Simulation summary

AlBa$_2$Si$_2$Zn [P$\bar{6}$m2]; r2SCAN meta-GGA; formation energy -0.46 eV atom⁻¹
AgSe$_6$V$_3$ [P$\bar{3}$1m], without spin polarization; r²SCAN+rVV10; mean atomic volume 20.4 Å³ per atom
CrO$_4$Pt [P2/m]; r2SCAN meta-GGA; ρ 8.50 g/cm3; energy relative to the most stable decomposition products 28 meV per atom; E$_{coh}$ 4.80 eV atom⁻¹; DOS(E$_F$) 0.27 per eV per atom
CrLiTe$_2$ [P$\bar{3}$m1]; r²SCAN+rVV10; formation energy -0.75 eV atom⁻¹
CuNdOTe [P4/nmm]; r2SCAN meta-GGA; formation energy -2.00 eV atom⁻¹
Ca$_2$FeIrO$_6$ double perovskite; r²SCAN+rVV10; mean atomic volume 11.2 Å³ per atom
Ti2Ni-type CoHf$_2$, without spin polarization; r2SCAN meta-GGA; formation energy -0.19 eV atom⁻¹
CuLiO$_6$Ta$_2$ [R3]; r2SCAN meta-GGA; formation energy -2.59 eV atom⁻¹
CsCr2F6 [C2]; r2SCAN meta-GGA; mean atomic volume 18.1 Å³ per atom
Li3SiBO5 [P21]; r2SCAN meta-GGA; mean atomic volume 8.5 Å³ per atom
CeAuSn [P63mc]; r2SCAN meta-GGA; mean atomic volume 25.4 Å³ per atom [experiment: volume = 24.89 Å³/atom (diffraction)]
Ce$_3$Mo$_2$N$_6$ [I4/mmm]; r2SCAN meta-GGA; ρ 7.62 g/cm3; energy relative to the most stable decomposition products 42 meV per atom; E$_{coh}$ 5.99 eV atom⁻¹; DOS(E$_F$) 0.61 per eV per atom
LuRuGe [Pnma]; r2SCAN meta-GGA; ρ 10.84 g/cm3; E$_{coh}$ 5.59 eV atom⁻¹; DOS(E$_F$) 0.77 per eV per atom
Mo$_3$Nb$_2$O$_{14}$ [Cm]; r²SCAN+U; formation energy -2.28 eV atom⁻¹
FeCrF6 [R-3]; r2SCAN meta-GGA; maximum magnetic moment on an individual atom 4.01 Bohr magnetons; volume magnetization μ$_{0M}$ 0.24 T; E(lowest non-FM order) − E(FM) -61.2 meV per magnetic atom
Br$_6$Cs$_2$S [Fm$\bar{3}$m]; r²SCAN+rVV10; formation energy -0.99 eV atom⁻¹
manganese(III) oxide [C2/c]; r²SCAN+U; ρ 5.06 g/cm3 [experiment: Mn2O3 (phase not stated): density = 5 g/cm³]
HeMnF3 [I4/mcm]; r²SCAN+U; ρ 3.32 g/cm3; DOS(E$_F$) 0.018 per eV per atom
S$_3$SeV$_4$ [Cmcm]; r2SCAN meta-GGA; formation energy -1.24 eV atom⁻¹
TlHg(NO2)3 [R3]; r2SCAN meta-GGA; formation energy -0.31 eV atom⁻¹
lithium hydroxide [P4/nmm]; derived from G0W0 with the Bethe-Salpeter equation (from r²SCAN); calculated distance of the optical gap E$_{opt}$ from 5.2 eV 1.71 eV
Ag$_2$S$_4$SiSr [I$\bar{4}$2m]; r²SCAN+rVV10; mean atomic volume 21.5 Å³ per atom
CdGeS$_4$Tl$_2$ [I$\bar{4}$2m]; r²SCAN+rVV10; formation energy -0.57 eV atom⁻¹
CoF$_6$LiNi [P4$_2$nm]; r²SCAN+U; magnetization M 0.00 μB/atom
MnBr2 [P-3m1]; r2SCAN meta-GGA; formation energy -1.24 eV atom⁻¹ [experiment: formation enthalpy = -96 kcal/mol (298 K)]
Co2BeSi [Fm-3m]; DFT (PBEsol); magnetization M 0.00 μB/atom
BrGaTe [Pnma]; HSE06 hybrid DFT; calculated lowest direct bandgap 3.02 eV
SrNi4Si2 [I4/mcm]; r2SCAN meta-GGA; mean atomic volume 14.0 Å³ per atom
CrSeI [Pmmn]; r2SCAN meta-GGA; ρ 4.92 g/cm3; E$_{coh}$ 3.18 eV atom⁻¹
Br$_3$IRa$_2$ [Pmn2$_1$]; HSE06 hybrid DFT; calculated lowest direct bandgap 5.03 eV
TcO2 [P42/mnm]; r2SCAN meta-GGA; maximum magnetic moment on an individual atom 1.58 Bohr magnetons; volume magnetization μ$_{0M}$ 0.00 T; Fermi-level spin polarization magnitude 0.0 %; E(lowest non-FM order) − E(FM) -222.1 meV per magnetic atom
GdAg$_2$Ge$_2$ [I4/mmm]; r2SCAN meta-GGA; magnetization M 0.00 μB/atom